First-principles data

Compound; Symmetry; System; experimental value; Method; Remark; Ionisation energy [eV]
Sb4Se3Te3; Cm; 2D sheet, 2 layers thick; -; rev-vdW-DF2; doubtful; 5.26
zincblende SnGe; -; (110) surface plane, H-terminated 4.3 Å slab; -; vdW-DF-cx; -; 4.95
GeSiO4; Cmmm; (100) surface plane, 12.3 Å thick layer; -; r2SCAN+D3(BJ)-ATM; -; 8.42
Cu2WS2Se2; Cmm2; 2D sheet, layer count 1; -; PBE+D3(BJ); doubtful; 5.53
Sb2STe2; C2/m; (010) surface, 8.3 Å film; -; PBE; doubtful: the cells may differ in a second way, such as a distortion that only some of them made, so their differences needn't come from the stated change; 5.00
BiSbSeTe2; R3m; sheet, 1 layer; -; r2SCAN+D4; doubtful; 5.32
cadmium telluride; -; (110) surface plane, 13.6 Å thick layer; ionisation energy = 5.8 eV ((110) face); r2SCAN; -; 5.54
Cd3SeTe2; Imm2; (010) surface plane, 13.5 Å thick layer; -; LDA; -; 5.45
SnBiSbTe4; R3m; 2D sheet, layer count 1; -; LDA; -; 5.24
silica; I-4; (110) surface plane, 18.8 Å thick layer; SiO2 (amorphous): ionisation energy = 9.4 eV; PBE; -; 8.08
Na4H3F; P4/mmm; (110) surface plane, 9.6 Å thick layer; -; LDA; -; 4.60
germanium dioxide; C2/m; (001) surface plane, 19.2 Å thick layer; -; PBE; -; 7.38
magnesium oxide; -; (110) surface plane, 9.0 Å thick layer; MgO (Fm-3m): ionisation energy = 6.7 eV (MIES); LDA; -; 4.61
SnSiO4; I41/amd; (110) surface plane, 7.0 Å thick layer; -; LDA; -; 8.24
gallium nitride; -; (10-10) surface plane, 8.3 Å thick layer; "GaN (P63mc): ionisation energy = 7.5 eV (p-type; sum of electron affinity and band gap)"; LDA; -; 6.03
gallium selenide; -; neutral Se_{Ga} in a sheet, 64-site supercell; -; LDA; doubtful; 5.57
alpha-LiAlO2; R-3m; (11-20) surface, 4.2 Å film; -; PBE+D3(BJ); -; 5.24
zirconium titanate; I-4m2; (100) surface plane, 7.8 Å thick layer; -; HSE03; -; 7.64
Na4SSe; P4/mmm; (101) surface plane, 11.5 Å thick layer; -; HSE06@PBE; -; 4.67
WMoSe4; Pmma; 2D sheet, layer count 1; -; optB88-vdW; -; 5.32
wurtzite mercury sulfide; P63mc; (10-10) surface plane, 7.2 Å thick layer; HgS (phase not stated): ionisation energy = 5.9 eV (photoelectric threshold); PBEsol; -; 5.50
Mg2H2O3; P-3m1; 2D sheet, layer count 1; -; PBE0@PBE; -; 5.53
Sb2Se3; Pnma; sheet, 1 layer; Sb2Se3 (orthorhombic, Pbnm setting, Pnma): ionisation energy = 5.13 eV ((100) face, XPS valence band edge and secondary electron cut-off); HSE06@PBE; -; 5.46
InGaAlAs3; Imm2; (010) surface plane, 8.3 Å thick layer; -; PBEsol; -; 5.05